Formula	Space group	System	Functional	Remark	Result	lab value
TiNbMoRh	F-43m	-	r2SCAN meta-GGA	-	resistivity at 300 K 16 μΩ cm	-
hexagonal diamond elemental silicon	-	-	DFT (PBEsol)	-	calculated band gap 0.3 eV	band gap = 1.2 eV (4-layer polytype, optical transmission)
cubic antiperovskite Na3OI	-	-	DFT (PBEsol)	-	energy of formation -1.3 eV per atom	-
3C-SiC	F-43m	+1% uniaxial strain along [001]	DFT (PBE)	-	hole mass (harmonic mean over directions) 0.489 m_e; energy relative to the unstrained cell 1.041 meV/atom; uniaxial stress, positive in tension 3.252 GPa	unstrained SiC (3C, F-43m): hole mass = 0.45 m_e
RhAgCu2	P4/mmm	-	MACE-MPA-0 (machine-learned potential)	-	volume 14 Å³ per atom	-
B2 MgAg	Pm-3m	-	DFT (PBE)	-	density of states within about 0.2 eV of the Fermi level 0.286 states/eV per atom; mean Fermi velocity 12.87 10⁵ m/s; Drude plasma energy (mean over directions) 8.512 eV; resistivity times mean free path, ρλ (mean over directions) 9.126 10⁻¹⁶ Ω m²	-
Al3GaSb4	P-43m	-	HSEsol	doubtful: it includes the strain energy of another functional's geometry	energy of mixing from GaSb and AlSb in the F-43m structure 2.182 meV/atom	-
CuAu-ordered GaAlN2	P-4m2	-	LAK	-	mean electron mass 0.27 electron masses	-
B2 PdCu	-	-	EAM (force field)	-	elastic constant C11 126.6 GPa; elastic constant C12 146.1 GPa; elastic constant C44 80.21 GPa	-
rock salt calcium sulphide	Fm-3m	uniaxial [001] strain of +2%	DFT (PBEsol)	-	Poisson's ratio (Hill average) 0.215; longitudinal speed of sound in a polycrystal 6.516 km/s; transverse speed of sound in a polycrystal 3.924 km/s; elastic Debye temperature 456.6 K	-
ZrNiGe	F-43m	at the lattice parameters of TiNiGe	MS2	-	largest spin moment on one atom 0.000 μB	-
VZrC2	P-6m2	at the lattice parameters of VTaC2	r2SCAN meta-GGA	-	resistivity from phonons at 300 K (in the basal plane) 43.47 μΩ cm; resistivity from phonons at 300 K (along c) 8.692 μΩ cm; electron-phonon coupling constant λ 0.313; electrons' mean free path at 300 K 8.849 nm	-
Nb3WAl2C2	P3m1	-	r2SCAN meta-GGA	-	density of states within about 0.2 eV of the Fermi level 0.352 states/eV per atom; shear modulus (Hill average) 124.9 GPa; Young's modulus (Hill average) 308.7 GPa; elastic constant C11 342.2 GPa; elastic constant C12 97.67 GPa; elastic constant C13 139.2 GPa	-
γ-cuprous bromide	-	-	DFT-LDA	-	mean electron mass 0.11 electron masses	electron mass = 0.21 m_e (quoted handbook value)
Ir3Sn2S2	R-3m	-	PW91	-	density of states within about 0.2 eV of the Fermi level 0.378 states/eV per atom	-
B2 ruthenium monoaluminide	Pm-3m	+2.4% biaxial strain parallel to (001), zero out-of-plane strain	SevenNet-0 (machine-learned potential)	-	energy relative to the unstrained cell 16.90 meV/atom; mean in-plane stress, positive in tension 7.851 GPa	-